formula & symmetry & system & functional & remark & result & experiment \\
\hline
wurtzite copper(I) chloride & - & uniaxially strained by -3% along [11$\bar{2}$0] & DFT (PBE) & - & unit-cell parameter c 6.371 angstrom; D$_{calc}$ 4.149 g/cm3; mean nearest-neighbour distance 2.320 angstrom; minimum first-shell distance around Cu 2.320 angstrom; maximum first-shell bond length around copper 2.361 angstrom; average lateral strain 1.121 % & unstrained CuCl (nantokite, F-43m): density = 4.136 g/cm³ (synthetic); unstrained CuCl (wurtzite, P63mc): a = 3.91, c = 6.42 Å (298 K) \\
trigonal BaMg$_2$P$_2$ (barium magnesium phosphide) & P$\bar{3}$m1 & +2.4% biaxial strain in (10$\bar{1}$0), no Poisson relaxation & MACE-MPA-0+D3(BJ) (machine-learned potential) & - & E(ε) − E(0) 12.41 meV atom⁻¹; average of the two in-plane principal stresses (tension taken as positive) 3.242 GPa & - \\
PbHgSSe & R3m & - & DFT (PBEsol) & - & directionally averaged hole effective mass (harmonic mean) 0.517 m_0 & - \\
Ni2GaAs & Pmc21 & - & vdW-DF-cx & - & DOS near E$_F$ (about ±0.2 eV) 0.377 states/eV per atom & - \\
RuNiGe2 & P21/m & -2.4% biaxial strain in the (001) plane & rSCAN & - & DOS near E$_F$ (about ±0.2 eV) 0.252 states/eV per atom; E(ε) − E(0) 13.71 meV atom⁻¹; average of the two in-plane principal stresses (tension taken as positive) -6.721 GPa & - \\
monoclinic ZrSi$_3$C$_2$Ge$_2$ & Pm & - & DFT (PBE) & - & DOS near E$_F$ (about ±0.2 eV) 0.320 states/eV per atom & - \\
rutile (titanium dioxide) & - & +1.5% biaxial strain in (001), no Poisson relaxation & GW (G₀W₀@PBE) & - & calculated bandgap 3.2 eV & unstrained TiO2 (rutile, P42/mnm): band gap = 3.1 eV (nominal reported gap) \\
trigonal Cd$_3$ZnS$_4$ (cadmium zinc sulfide) & P3m1 & using the Cd$_3$ZnSe$_4$ cell parameters & DFT (PBEsol) & - & calculated bandgap 0.9 eV & - \\
Ru2P & P-62m & - & DFT (PBEsol) & - & formation energy from the elements -0.4 eV/atom & - \\
spinel magnesium orthosilicate & - & - & PBE+D3(BJ) & doubtful & directionally averaged hole effective mass (harmonic mean) 5.794 m_0 & - \\
trigonal ZrHf$_2$C$_2$N & P3m1 & - & MACE-MPA-0 (machine-learned potential) & - & formation energy from the elements -1.3 eV/atom & - \\
tetragonal intermetallic NaEuTl$_2$ & P4/mmm & - & LAK & - & net magnetic moment μ 1.9 μ_B/atom & - \\
PbTaNb2O6 & Amm2 & - & MS2 & doubtful & DOS near E$_F$ (about ±0.2 eV) 0.316 states/eV per atom & - \\
tetragonal copper(I) iodide & P4/nmm & - & PBE+D3(BJ) & without LO-TO splitting & highest-frequency Γ mode without LO–TO splitting 159 cm⁻¹ & CuI (F-43m): highest zone-centre phonon = 133 cm⁻¹ (single crystal, 80 K, Raman) \\
orthorhombic SnSiO$_4$ & C222$_1$ & - & DFT (PBE) & - & m$_e$* 0.58 m_0 & - \\
hexagonal La2O3 & P-3m1 & +3% biaxial strain in the (0001) plane & PET-OMat-S+D3(BJ) (machine-learned potential) & - & atomic volume 17 Å3/atom & unstrained La2O3 (Ia-3): volume = 18.62 Å³/atom (diffraction) \\